Simulation summary

Nb9Ca3Ba5O27 in Cm was studied in r2SCAN, where its V/N equals 14 Å³/atom.
Pr3HfSb5 in P63/mcm was studied in r2SCAN+rVV10, where its V/N equals 28 Å³/atom.
Within r2SCAN+rVV10, RuKAs in P4/nmm is found to have a V/N of 28 Å³/atom.
In experiments on VO(PO4) (Pnma), the volume is 11.87 Å³/atom (diffraction). Within r2SCAN, VO(PO4) in P4/n is found to have a V/N of 11 Å³/atom.
Measurements on GaAuMg (P-62m) find a volume of 17.62 Å³/atom (296 K, diffraction). GaAuMg in P-62m was studied in PBEsol, where its V/N equals 17 Å³/atom.
Ni3S8 in R-3 was studied in r2SCAN, where its V/N equals 16 Å³/atom.
Experimentally, Zr2Se (Pnnm) has a volume of 19.91 Å³/atom (diffraction). Zr2Se in P63/mmc was studied in r2SCAN+D4, where its V/N equals 22 Å³/atom.
Zr5Ba5Ge2S19 in P21 was studied in r2SCAN, where its V/N equals 25 Å³/atom.